Simulation summary

At the PBEsol level, La3MnAlS7 (P6_3) (ferromagnetically ordered) shows a magnetic moment of 0.4 μ_B/atom.
According to LDA (VWN), TiCo (Pm-3m) (remark: doubtful) has a magnetic moment of 0.0 μ_B/atom.
At the r2SCAN level, Y2Mo2O7 pyrochlore shows a magnetic moment of 0.4 μ_B/atom.
At the HSE06 level, Mo2Re2S3Te5 (P3m1) (at 1 GPa) shows a magnetic moment of 0.1 μ_B/atom.
According to LMBJ, RaVF6 (R-3m) has a magnetic moment of 0.1 μ_B/atom.
At the HSEsol level, Co2Ag2Ir3 (Cm) (remark: doubtful: it relaxed to a cell whose proportions differ from the given one's by over 8%) shows a magnetic moment of 0.8 μ_B/atom.
At the r²SCAN+rVV10 level, Pt2Cu2Mn (R-3m) (at the lattice parameters of Pt2Cu2Al) shows a magnetic moment of 0.8 μ_B/atom.
According to r²SCAN+rVV10, Fe7Sn7F34 (C2/m) (remark: not the ground state) has a magnetic moment of 0.7 μ_B/atom.
According to r2SCAN, Mn3Ir13 (Amm2) (remark: not the ground state) has a magnetic moment of 0.6 μ_B/atom.
At the r²SCAN-L level, Co3Ni (P-6m2) (-0.5% biaxial strain parallel to (0001)) shows a magnetic moment of 1.4 μ_B/atom.
According to PBEsol, FeNi2Au (R-3m) (+0.75% biaxial strain in the (0001) plane) has a magnetic moment of 1.0 μ_B/atom.
At the r2SCAN level, CsErCdTe3 (Cmcm) (ε = +1.5% along [001], all other strain components zero) shows a magnetic moment of 0.5 μ_B/atom.
At the AM05 level, CaMnSb2 (P4/nmm) (biaxially strained by +3% in the (001) plane, cell otherwise fixed) shows a magnetic moment of 0.0 μ_B/atom.
At the PBEsol level, Ta4Cr3C7 (R3) (all spins aligned parallel) shows a magnetic moment of 0.3 μ_B/atom.
Experiment gives Cr0.25Pt0.75 (Pm-3m) a saturation moment per atom of 0.63 μB (spontaneous magnetization). At the TM level, CrPt3 (Pmmn) (remark: not the ground state) shows a magnetic moment of 0.5 μ_B/atom.
According to r2SCAN, MnPd4 (P-1) (-0.5% uniaxial strain along [010]) has a magnetic moment of 0.0 μ_B/atom.
According to EV93, Fe3Co4Sn2 (P-3m1) (at the lattice parameters of Fe3Co4Ge2) has a magnetic moment of 1.4 μ_B/atom.
According to AM05, Ca2AlCrF10 (P-1) (at 3 GPa) has a magnetic moment of 0.2 μ_B/atom.
According to BLYP, CoPt2Zn (P4mm) has a magnetic moment of 0.4 μ_B/atom.
According to HSE06, MnCoGa (I4mm) has a magnetic moment of 1.8 μ_B/atom.
According to LDA, Pd3NiCu2 (P4/mmm) has a magnetic moment of 0.2 μ_B/atom.
At the r2SCAN level, La2Fe2O3S2 (I4/mmm) (ferromagnetically ordered) shows a magnetic moment of 0.9 μ_B/atom.
According to SCAN, LiGaMn2O6 (R3) (↑↓↑↓ spin stacking of (0001) planes) has a magnetic moment of 0.0 μ_B/atom.
According to r2SCAN, Fe5Hg (Cmmm) has a magnetic moment of 2.2 μ_B/atom.
According to LDA, Mn5Au3 (P4/mmm) (remark: not the ground state) has a magnetic moment of 2.1 μ_B/atom.
According to r2SCAN, Ti2FeIr2PdZnGa (I2_12_12_1) (uniaxially strained by -2.4% along [100]) has a magnetic moment of 0.1 μ_B/atom.
At the PBEsol+SOC level, Fe2Ni9Si (P4/mmm) shows a magnetic moment of 0.8 μ_B/atom.
At the PBEsol level, Pb2MnWO6 (C2/m) (up-up-down spin configuration) shows a magnetic moment of 0.2 μ_B/atom.
According to PBEsol, CoNi2Pd (P4/mmm) (+2% biaxial strain in the (001) plane) has a magnetic moment of 0.8 μ_B/atom.
According to r2SCAN, PbMn2Cl6 (P-31m) (uniaxially strained by +2% along [0001]) has a magnetic moment of 1.1 μ_B/atom.
Experiment gives unstrained FeCo2Al (Heusler, Fm-3m) a saturation moment per atom of 1.3 μB. At the PBEsol level, FeCo2Al (P4/mmm) (at the lattice parameters of FeCo2Sn) shows a magnetic moment of 1.3 μ_B/atom.
At the LDA level, CoAl2SO8 (Cmmm) (+1.6% biaxial strain parallel to (001)) shows a magnetic moment of 0.1 μ_B/atom.